| compound | symmetry | case | experiment | functional | remark | result |
|---|---|---|---|---|---|---|
| Cs4IrSO3 | Cm, #8 | - | - | SevenNet-0 (machine-learned potential) | - | Hill-averaged shear modulus G_H 7.13 GPa; Hill-averaged Young's modulus 19.03 GPa; highest Gamma-point phonon wavenumber of the calculated cell 645.7 1/cm; Hill-averaged Poisson ratio 0.335; polycrystalline longitudinal elastic wave velocity v_l 2.409 km s⁻¹; speed of sound (shear waves, polycrystal) 1.201 km s⁻¹ |
| Sc5BiTe4(010) surface | Immm, #71 | 8.8 Å film | - | LDA | doubtful: it includes the strain energy of another functional's geometry | surface energy per unit area 0.57 J/m² |
| Li3TaO4 | I-43m, #217 | neutral missing O atom (next to 5 Li and 1 Ta), 32-atom cell | - | r²SCAN | - | mean outward NN displacement Δr around the defect 0.064 angstrom; maximum host-atom displacement 0.157 angstrom |
| L12 TiCo3 | Pm-3m | Fe substituting for Co, 1 in 24 | - | r²SCAN | doubtful | ΔE_sub 0.12 eV |
| CaSnO3 | R-3 | - | volume = 13.29 Å³/atom (diffraction) | PBEsol | - | mean atomic volume 13.3 Å³/atom |
| ordered InAs0.2Sb0.8(11-20) surface | R-3m, #166 | 6.3 Å film | - | PBEsol | doubtful | average DOS within approximately ±0.2 eV of the Fermi level 0.408 states/eV per atom |
| CoPtCu | I4mm, #107 | - | - | r²SCAN | - | magnetic moment 0.75 μB per atom |
| Sn5Ge5Si2 | Cm | neutral Si-on-Ge antisite (next to 2 Ge and 2 Sn), 36-atom cell, from the pure elements | - | HSE06 | doubtful: it includes the strain energy of another functional's geometry | defect formation enthalpy ΔH_f 0.12 eV |
| SrPt2CuGa | I-4m2, #119 | Cd atom occupying a Cu lattice site, 1 in 5 | - | r²SCAN | - | ΔE_sub -0.23 eV |
| Ca4Bi6O13 | Pm | Na substituting for Ca, 1 in 8 | undoped Ca4Bi6O13 (Amm2): band gap = 2.82 eV (powder, diffuse reflectance) | GW (G₀W₀@r2SCAN) | - | calculated largest E_g near the Fermi energy 1.577 eV; calculated energy separation between the highest filled and lowest empty states 1.460 eV |
| ThTlTe2Br(001) surface | P21/m, #11 | 9.1 Å film | - | TASK | - | VBM depth below vacuum 6.17 eV |
| CsAgS3 | C2/c | Sb substituting for S (6-fold site), 1 in 24 | - | LDA | - | calculated energy separation between the highest filled and lowest empty states 0.241 eV |